DFT results

C8H7Cl4N2O2 (P21/m) (at 1.5 GPa) was studied in r2SCAN+D3(BJ), where its volume equals 11 Å³/atom. In experiments on C8H7Cl4N2O2 (P21/m) at ambient pressure, the volume is 11.99 Å³/atom (100 K, diffraction).
Within r²SCAN, Ti4CdSiC2 (P-6m2) is found to have a volume of 14 Å³/atom.
Hf2InSi2 (Immm) was studied in PET-OMat-S (machine-learned potential), where its volume equals 19 Å³/atom.
Within PBEsol, MgHf₂Ni₉ (P4/mmm) is found to have a volume of 12 Å³/atom.
Within MS-PBEl, LaPtAuGa2 (P4/nmm) is found to have a volume of 20 Å³/atom.
Within BEEF-vdW, scandium sesquiselenide (Fddd) (-1.5% [001] uniaxial strain) is found to have a volume of 25 Å³/atom.
Within PBEsol, Cr₃VAl₄ (P4/mmm) is found to have a volume of 14 Å³/atom.
Cd₃Zn₃S₂Se₄ (Pm) ((001) biaxial strain, ε = -0.8%) was studied in Stillinger-Weber (force field), where its volume equals 24 Å³/atom.